First-principles data

DFT-HSE06 gives monoclinic Zn2Cd4S3Te3 (space group No. 8) (-1% biaxial strain in the (001) plane) a calculated lowest direct band-gap energy E_dir of 0.994 eV, an E_strained − E_unstrained of 1.977 meV/atom and a mean in-plane normal stress in the tension-positive convention of -0.986 GPa.
DFT-r2SCAN gives tetragonal FeTiN (space group No. 129) a V/N of 10.5 Å3/atom.
SevenNet-l3i5+D3(BJ) (machine-learned potential) gives rhombohedral TiSrO3 (space group No. 160) a formation enthalpy of -3.24 eV per atom. Experiment gives TiSrO3 (Pm-3m) a formation enthalpy of -1671 kJ/mol (298 K, Kubaschewski's thermochemical tables).
SCAN+rVV10 predicts that monoclinic C10H16N2O3S4 (space group No. 15) has a formation enthalpy of -0.22 eV per atom.
DFT-r2SCAN predicts that cubic AlCu2Ti (space group No. 221) has a calculated density of 6.167 g/cm3, a nearest-neighbor distance averaged over all atoms of 2.549 Å and a lattice constant a of 6.014 Å.
HSE06+D3(BJ) gives monoclinic C5H6O2 (space group No. 14) (at 3 GPa) a frequency of the lowest Γ-point optical mode (negative values denote imaginary frequencies) of 53.64 cm^-1.
LAK gives Au6BBi2 (space group Fm-3m) (remark: doubtful) a mean density of states in a window of roughly ±0.2 eV centred on E_F of 0.399 states/eV per atom.
DFT-HSE06 predicts that cubic Sc4As3N (space group No. 221) (remark: doubtful: it includes the strain energy of another functional's geometry) has a formation enthalpy of -1.36 eV per atom.
DFT-PBEsol predicts that orthorhombic ZrTeF2 (space group No. 59) has a V/N of 15.3 Å3/atom.
DFT-r2SCAN predicts that CsRb3Gd4Te8 (space group R-3m) has a Debye temperature from elastic constants of 173.5 K.
GFN1-xTB (tight binding) gives triclinic ordered Hf0.125Ti0.875O2 (space group No. 1) (-2% uniaxial strain along [001]) a hole effective mass (harmonic mean over directions) of 2.744 m₀, an E_strained − E_unstrained of 2.040 meV/atom and a σ (uniaxial, tension positive) of -3.300 GPa.
DFT-r2SCAN predicts that orthorhombic Co6PdPt5 (space group No. 71) (+2.4% biaxial strain in the (001) plane, other dimensions held) has a net spin moment of 1.24 μB/atom.